* La4Pt3Au in Pm-3m, neutral Au vacancy, 32-atom cell, from the pure elements: hybrid DFT (HSE06) (remark: doubtful: it includes the strain energy of another functional's geometry) formation energy 1.03 eV
* SnGe6STe6 in Cm, neutral Ge vacancy (site 5 of 6), 42-atom cell, from the pure elements: hybrid DFT (HSE06) (remark: doubtful: it includes the strain energy of another functional's geometry) formation energy 0.38 eV
* Co₃Si in P6₃/mmc, Ru on the Si site, on 1 of 6 sublattice sites: r2SCAN+SOC electronic DOS in a window of about ±0.4 eV centered on the Fermi energy 1.170 states/eV per atom
* Ir₂SrSi₂ in P4/nmm: BLYP electronic DOS in a window of about ±0.2 eV centered on the Fermi energy 0.443 states/eV per atom
* hexagonal close-packed titanium(101̄1) surface, t_film = 15.4 Å: DFT (LDA) vacuum work function 4.20 eV [experiment: Ti (P63/mmc): work function = 4.33 eV]
* VZrI₆ in P3̄1m, neutral vacant I site, 24 atoms per supercell, pure elements as reference: DFT (LDA) (remark: not the ground state) formation energy 2.89 eV
* YVO₄ (yttrium vanadate) in I4₁/amd, Pd on the Y site, on 1 of 8 sublattice sites: r2SCAN+rVV10 net magnetic moment of the simulation cell (spin only) 1 μB, largest on-site spin moment 0.590 μB
* Ni₈PtCo₄(100) surface in C2/m, t_film = 3.9 Å: HSE12s (remark: doubtful: the cells may be in different spin or electronic states, so their differences needn't come from the stated change) total magnetic moment per atom 1.41 μB/atom
* ZnSnMg₂O₄ in Pm: r2SCAN+rVV10 theoretical widest band gap in the vicinity of the Fermi level 1.611 eV, theoretical energy gap between occupied and unoccupied states 1.611 eV
* AlPt₂Mg in I4/mmm, neutral vacant Al site, simulation box of 32 atoms: TM electronic DOS in a window of about ±0.4 eV centered on the Fermi energy 0.219 states/eV per atom
* Sc2MoAl3 in R-3m: MS-B86bl electronic DOS in a window of about ±0.4 eV centered on the Fermi energy 0.688 states/eV per atom
* Sn₃TeSe₈ in R3̄m, two-dimensional structure, 1 ML: sX-LDA (remark: doubtful: this k-mesh is coarse for a metal) EA 5.44 eV
* ordered Hf₀.₅Zr₀.₅S₂ in C2/m, two-dimensional structure, 2L: rev-vdW-DF2 EA 5.46 eV
* Rh₁₄FeCr in P4/mmm, neutral vacant Rh site (site 2 of 5), simulation box of 32 atoms: DFT (r2SCAN) electronic DOS in a window of about ±0.4 eV centered on the Fermi energy 1.159 states/eV per atom, spin polarization near E_F 12.36 %, largest on-site spin moment 3.394 μB
* Ir₃VTi₄ in I4/mmm: DFT (PBEsol) electronic DOS in a window of about ±0.2 eV centered on the Fermi energy 0.501 states/eV per atom, arithmetic mean of the Voigt and Reuss shear moduli 87.38 GPa, E_Hill 232.4 GPa, stiffness matrix element C11 349.5 GPa, stiffness matrix element C12 168.3 GPa, stiffness matrix element C13 159.1 GPa
* PdRuCrNb₅ in Pmm2: DFT (PBEsol) theoretical band-gap energy 0.00 eV
* Pt4Pd4Bi in I4/mmm, (100) surface, 8.5 Å film: rev-vdW-DF2 vacuum work function 4.93 eV
* TiSnSe2Te2 in P2/m: HSE03+SOC electronic DOS in a window of about ±0.2 eV centered on the Fermi energy 0.256 states/eV per atom
* HgCd₂Te₃(010) surface in Cmc2₁, t_film = 11.9 Å: rev-vdW-DF2 EA 4.30 eV
* USb₂O₆ in C2/m: PET-MAD-S 1.6+D3(BJ) (machine-learned potential) cell volume per atom 14.8 Å³/atom [experiment: volume = 14.96 Å³/atom (diffraction)]
* LaYAgAl in F-43m, (110) surface, 7.8 Å film: DFT (PBEsol) (remark: doubtful) electronic DOS in a window of about ±0.2 eV centered on the Fermi energy 0.928 states/eV per atom
* Sn₄Ge₄Se₅Te₃ in Pm: r2SCAN+rVV10 electron effective mass 0.23 mₑ
* CuAgY(110) surface in I4mm, t_film = 7.5 Å: PET-OMAD-S (machine-learned potential) E_surf 0.98 J/m^2
* RhZnF₆ in R3̄, Sb on the Rh site, on 1 of 4 sublattice sites: r2SCAN+rVV10 net magnetic moment of the simulation cell (spin only) 2 μB, largest on-site spin moment 0.423 μB
* W₂Cr₃V₃ in C2: DFT (r2SCAN) mass density 10.66 g/cm3, mean NN distance 2.543 Å, cell parameter a 5.161 Å, unit-cell edge length b 8.401 Å, lattice parameter c 5.152 Å, angle between the a and c axes of the conventional cell 109.4 °
* wolframite-type indium orthovanadate, Ga on the vanadium site, on 1 of 4 sublattice sites: hybrid DFT (HSE06) theoretical widest band gap in the vicinity of the Fermi level 1.734 eV, theoretical energy gap between occupied and unoccupied states 1.734 eV, net magnetic moment of the simulation cell (spin only) 2 μB, largest on-site spin moment 0.842 μB
* GaInAgLa(110) surface in F4̄3m, t_film = 10.0 Å: HSE12+SOC (remark: doubtful) vacuum work function 3.62 eV
* Ni₂Fe₂Mn in R3̄m: DFT (LDA) electronic DOS in a window of about ±0.2 eV centered on the Fermi energy 1.406 states/eV per atom, spin polarization near E_F -1.93 %, largest on-site spin moment 2.532 μB
* Al₄CoSc₂Ge₂(100) surface in I4/mmm, t_film = 4.0 Å: DFT (PBEsol) electronic DOS in a window of about ±0.2 eV centered on the Fermi energy 0.704 states/eV per atom
* In₃NiRh₂Mg₃ in P6̄2m, neutral antisite In on the Mg sublattice, 27 atoms per supercell, pure elements as reference: DFT (PBEsol) formation energy 0.24 eV
* HfSc₆MgO₁₂ in C2, neutral vacant O site (site 1 of 6), 40 atoms per supercell, pure elements as reference: DFT (PBEsol) formation energy 6.46 eV
* AlV₈Ge₂(100) surface in C2/m, t_film = 10.8 Å: DFT (PBEsol) electronic DOS in a window of about ±0.2 eV centered on the Fermi energy 0.883 states/eV per atom